Computed values

ordered Ba0.5Sr0.5Mg2Ag3 in P6/mmm, hexagonal, ε_biax = +1.5% in the (10-10) plane by PET-OMAD-S (machine-learned potential) => energy relative to the unstrained cell 2.370 meV/atom, mean in-plane stress, positive in tension 1.116 GPa
MgZnCd5O7 in Cm by GGA-PBEsol => volume 14.7 Å³/atom
CaNiPb in P4/nmm, tetragonal by DFT-LDA => formation energy -0.36 eV/atom
Sc3Sn in P63/mmc, hexagonal by GGA-PBEsol => volume 22.0 Å³/atom
BeZn3S4 in P-4m2, tetragonal by WC => hole mass (harmonic mean over directions) 0.410 m_e
CsKO2Cl in Cm by r²SCAN => volume 27.2 Å³/atom
In4GaP4Bi in Imm2, orthorhombic by optB88-vdW => volume 27.5 Å³/atom
Pd6AgAu3Sb2 in Cm by DFT-LDA => volume 16.0 Å³/atom
Ga3Al2P3Sb2 in R3m, on the lattice of Ga3Al2P3As2 by HSE => calculated smallest direct gap 0.699 eV
YCr2SiP in I4mm, tetragonal by GGA-PBEsol (remark: not the ground state) => density of states within about 0.2 eV of the Fermi level 0.826 states/eV per atom, spin polarisation near the Fermi level 40.36 %, shear modulus (Hill average) 71.58 GPa, Young's modulus (Hill average) 185.6 GPa, elastic constant C11 205.9 GPa, elastic constant C12 130.0 GPa
Au4In7Pd in P-43m, cubic by r²SCAN (remark: doubtful: the cell and its end members may not have kept one structure) => energy of mixing from AuIn2 and AuPd2 in the Fm-3m structure -43.26 meV/atom
RbY2InS4 in P-6m2, -2% biaxial strain in the (11-20) plane by HSE => calculated band gap 2.23 eV
Mg4GaSn in P4/mmm by r²SCAN => volume 24.0 Å³/atom
In6N2AsPSb2 in Cm, monoclinic by PET-OMAD-S (machine-learned potential) => shear modulus (Hill average) 16.72 GPa, Young's modulus (Hill average) 45.84 GPa, highest zone-centre vibration of the computed cell 472.8 cm⁻¹, energy of mixing from In3NAsSb and In3NPSb in the P3m1 structure 0.404 meV/atom, Poisson's ratio (Hill average) 0.371, longitudinal speed of sound in a polycrystal 3.708 km/s
D1a MoNi4 by r²SCAN => density of states within about 0.2 eV of the Fermi level 0.984 states/eV per atom, Drude plasma energy (mean over directions) 3.255 eV, Drude plasma energy (in the basal plane) 2.946 eV, Drude plasma energy (along c) 3.799 eV, resistivity times mean free path, ρλ (mean over directions) 10.89 10⁻¹⁶ Ω m², resistivity times mean free path, ρλ (in the basal plane) 12.34 10⁻¹⁶ Ω m²
calcium peroxide in Cmcm, orthorhombic by MACE-MPA-0 (machine-learned potential) => volume 14.6 Å³/atom
GeSi5 in C2/m by GGA-PBEsol => lowest optical phonon at the zone centre (negative if imaginary) 81.98 cm⁻¹
titanium aluminide in Pmma, orthorhombic by GGA-PBEsol => calculated band gap 0.00 eV; vs measured: TiAl (P4/mmm): band gap = 0 eV (metallic, no gap)
Sr2AlVO6 in Fm-3m, cubic by PET-MAD-S 1.6 (machine-learned potential) => volume 10.9 Å³/atom
YPtPdIn in F-43m by BEEF-vdW => formation energy -0.89 eV/atom
ordered MgS0.5Se0.25Te0.25 in Amm2, orthorhombic by HSE (remark: without LO-TO splitting) => highest zone-center phonon frequency 333 cm-1
TlBiS2 in R-3m, at 1 GPa by rev-vdW-DF2 => calculated band gap 0.29 eV; vs measured: TlBiS2 (R-3m) at ambient pressure: band gap = 0.4 eV
GaAl5Sb6 in P-4m2, tetragonal by GGA-PBEsol => lowest optical phonon at the zone centre (negative if imaginary) 43.32 cm⁻¹, mean lattice thermal conductivity at 300 K 30.92 W/(m K), lattice thermal conductivity across the c axis at 300 K 33.01 W/(m K), lattice thermal conductivity along the c axis at 300 K 26.75 W/(m K), mean lattice thermal conductivity at 300 K with a single isotope of each element 31.41 W/(m K)
copper metavanadate in P-1, triclinic by MACE-MPA-0 (machine-learned potential) => volume 13.5 Å³/atom
NaLiGeF6 in P312, trigonal by GGA-PBEsol => elastic constant C33 43.34 GPa, elastic constant C44 16.88 GPa, Poisson's ratio (Hill average) 0.266, longitudinal speed of sound in a polycrystal 4.241 km/s, transverse speed of sound in a polycrystal 2.395 km/s, elastic Debye temperature 344.6 K
HfO2 in P42/nmc, +2.4% biaxial strain in the (100) plane, other dimensions held by SCAN+rVV10 => energy relative to the unstrained cell 15.07 meV/atom, mean in-plane stress, positive in tension 8.997 GPa
cristobalite-type boron phosphate, at a pressure of 4 GPa by PET-OMAD-S (machine-learned potential) => bulk modulus 69 GPa; vs measured: BPO4 (I-4): bulk modulus = 56 GPa (powder, high-pressure X-ray diffraction)
Ge4Sn2S4TeSe in Cm, monoclinic by HSEsol => energy of mixing from Ge2SnS2Se and Ge2SnS2Te in the P3m1 structure 1.694 meV/atom
ordered AgPbBr0.5Cl2.5 in Cm, monoclinic by HSE => formation energy -0.95 eV/atom
Ba4TeSeH4 in Cmmm, orthorhombic by GGA-PBEsol => mean electronic relative permittivity 5.713, long-wavelength refractive index (mean over directions) 2.390
Ti6Nb2CN in Fm-3m, cubic by AM05 (remark: doubtful: it includes the strain energy of another functional's geometry) => energy of mixing from Ti3NbN and Ti3NbC in the Pm-3m structure -7.975 meV/atom
SrCaBr2 in R-3m by GGA-PBEsol (remark: without LO-TO splitting) => highest zone-center phonon frequency 161 cm-1